Calculated properties

Compound  Symmetry  System  Functional  Remark  Result  experiment
TaAgCu2  I4/mmm  on the lattice of TaRuCu2  vdW-DF  -  mean density of states in a window of roughly ±0.2 eV centred on E_F 1.025 states/eV per atom; average v_F 2.815 10⁵ m/s  -
YZrNi4Ga2  P-6m2  -  MACE-MPA-0 (machine-learned potential)  without LO-TO splitting  highest Γ-point phonon frequency 232 cm-1  -
ordered Sr0.5Ca0.5Sc2O4  F-43m  -  HSE  doubtful: it includes the strain energy of another functional's geometry  energy of mixing ΔE_mix (reference states: CaSc2O4 and SrSc2O4, both in space group Fd-3m) 3.366 meV/atom  -
AgAlGeO4  I-4  -  PET-OMAD-S (machine-learned potential)  -  VRH shear modulus G 24.29 GPa; aggregate Young's modulus Y (VRH) 65.83 GPa; C11 108.7 GPa; C12 56.30 GPa; C13 65.45 GPa; C33 89.80 GPa  -
B7N5P2  I-4m2  -  MACE-MPA-0 (machine-learned potential)  doubtful: it relaxed to a cell whose proportions differ from the given one's by over 8%  bulk modulus B 292 GPa  -
chalcopyrite AgGaSe2  I-42d  +2.4% uniaxial deformation along [110]  GGA-PBEsol  without LO-TO splitting  highest Γ-point phonon frequency 238 cm-1  unstrained AgGaSe2 (I-42d): highest zone-centre phonon 252.1 cm⁻¹ (polarised infrared spectroscopy)
SrRhSn  P4/nmm  -  LDA  doubtful: the result may owe much to the strain of another method's geometry  mean density of states in a window of roughly ±0.2 eV centred on E_F 0.853 states/eV per atom  -
HfZrCSe  R3m  on the lattice of HfZrCS  GGA-PBEsol  -  average distance from each atom to its closest neighbor 2.359 Å; average distance from the Se site to its 6 nearest neighbors 2.672 Å  -
MgZn5S4Te2  Cm  -  HSE  without LO-TO splitting  highest Γ-point phonon frequency 341 cm-1  -
Ca4Zn  I4/mmm  -  AM05  without LO-TO splitting  highest Γ-point phonon frequency 195 cm-1  -
ordered Mg0.5Hg0.5S0.25Te0.75  Pmm2  -  rVV10+SOC  -  bulk modulus B 38 GPa  -
CrSi2-type TaGe2  -  +1.5% shear deformation between [0001] and [1-100]  EV93  -  mean density of states in a window of roughly ±0.2 eV centred on E_F 0.369 states/eV per atom  -